Simulation summary

At the HISS level, hafnium disulfide (HfS2) (space group R-3m, No. 166) shows a computed direct band gap of 3.340 eV.

According to DD-RSH-CAM, Ca2TlInBr5Cl (space group P1) has a computed direct band gap of 5.343 eV.

At the LDA (VWN) level, YAg2NaCl6 (space group R-3, No. 148) shows a computed direct band gap of 2.923 eV.

According to PBEsol, TiAg2MgS4 (space group I-4, No. 82) has a computed direct band gap of 1.653 eV.

According to rVV10, Ti2Sn3S4Se6 (space group P3m1) (remark: doubtful: the gap is so narrow that the bands may be crossed or inverted) has a computed direct band gap of 0.031 eV.

According to LC-ωPBE, InGaAl4P2As4 (space group Cm) (+2% biaxial strain in the (100) plane) has a computed direct band gap of 6.718 eV.

According to RS-DDH, Au3AgBr3I (space group Cm, No. 8) has a computed direct band gap of 4.079 eV.

According to HSE06, NaRb2P (space group P63/mmc, No. 194) (+1.5% biaxial (0001) strain at constant perpendicular cell length) has a computed direct band gap of 0.764 eV, an E_strained − E_unstrained of 2.067 meV atom⁻¹ and a direction-averaged in-plane stress σip (positive for tension) of 0.623 GPa.

At the r²SCAN level, InGaAlP3 (space group C2221) shows a computed direct band gap of 1.955 eV.

According to HSE06, AlKC2O6 (space group R-3, No. 148) has a computed direct band gap of 7.143 eV.

At the PBEsol0 level, Zr2TiSiO8 (space group Imm2) (on the lattice of Zr2TiGeO8) shows a computed direct band gap of 4.625 eV.

At the r²SCAN level, Sb3AlNAs3 (space group Cm, No. 8) (remark: doubtful: it relaxed to a cell whose proportions differ from the given one's by over 8%) shows a computed direct band gap of 0.586 eV.

At the HSE06 level, LiAgMoO4 (space group I-4) shows a computed direct band gap of 4.619 eV.

At the r²SCAN level, Rb3AuCl2 (space group I4/mmm) shows a computed direct band gap of 3.221 eV.

According to HSE06, InGa2P2As (space group I-4m2) (at 1.5 GPa) has a computed direct band gap of 1.719 eV.

According to HSE06, Ga2AgPSe2 (space group I-4m2, No. 119) has a computed direct band gap of 1.343 eV.

At the r²SCAN+D4 level, Ga2AlN2P (space group Imm2) (+1.5% biaxial strain in the (100) plane) shows a computed direct band gap of 0.431 eV.

At the vdW-DF3-opt1 level, CdNaKTe2 (space group I-4m2, No. 119) shows a computed direct band gap of 0.909 eV.

At the DD-r²SCANH level, RuTaLiGe (space group F-43m, No. 216) (in the LiTaRuSn lattice) shows a computed direct band gap of 1.892 eV.

At the HSE06 level, magnesium selenide (MgSe) (space group P21/m, No. 11) (P = 1.5 GPa) shows a computed direct band gap of 2.709 eV. In the lab, MgSe (zinc blende, F-43m) at ambient pressure shows a band gap of 4.05 eV (300 K).

According to r²SCAN50, half-Heusler IrNbGe (space group F-43m, No. 216) (uniaxial strain ε = -3% along [111]) has a computed direct band gap of 4.304 eV.

At the HISS level, Al2In3AsSb4 (space group R3m, No. 160) shows a computed direct band gap of 0.655 eV.

At the HSE06+D3(BJ) level, indium monosulfide (InS) (space group R-3m, No. 166) (-3% biaxial (0001) strain at constant perpendicular cell length) shows a computed direct band gap of 2.122 eV. In experiments on unstrained InS (orthorhombic, Pnnm), the smallest direct gap is 2.58 eV (single crystal, 10 K, optical absorption).

According to HSE06, In2Ga2AsSb3 (space group Cm) (at 3 GPa) has a computed direct band gap of 0.722 eV.